First-principles data

ordered Mg0.25Zn0.5Hg0.25S0.25Te0.75 [Amm2]; HSE06 hybrid DFT; computed band gap Eg: 0.94 eV
AgAu5In2 [C2]; GGA-PBEsol; computed band gap Eg: 0.00 eV
MgGa2Te4(101) slab [I-42m], thickness t = 21.4 Å; HSE06 hybrid DFT; computed band gap Eg: 1.62 eV
Y2Sb, (001) film, about 8 Å thick; PBEsol+SOC; computed band gap Eg: 0.00 eV
VMo2CrN4 [P3m1], (11-20) surface, 5.5 Å film; DFT-LDA; computed band gap Eg: 0.00 eV
ordered Cs0.5K0.5NaSe [P21/m]; B1WC; computed band gap Eg: 2.90 eV
ScCuSnS3(110) slab [Cmc21], thickness t = 7.2 Å; HSE06 hybrid DFT; computed band gap Eg: 2.12 eV
Ti4MoN4(100) slab [I4/m], thickness t = 6.6 Å; HSE06 hybrid DFT; computed band gap Eg: 0.00 eV
SrIn8(100) slab [I4/mmm], thickness t = 4.9 Å; BEEF-vdW; computed band gap Eg: 0.00 eV
Sb2Te3 [Fdd2], (100) surface, 9.9 Å film; GGA-PBEsol; computed band gap Eg: 0.00 eV [expt.: bulk Sb2Te3 (R-3m): band gap = 0.28 eV]
Ga3Al2PSb4 [R3m], (11-20) surface, 8.5 Å film; HISS+SOC; computed band gap Eg: 1.50 eV
RbK4F5, (110) film, about 11 Å thick ({321} on the underlying cubic axes); HISS; computed band gap Eg: 6.86 eV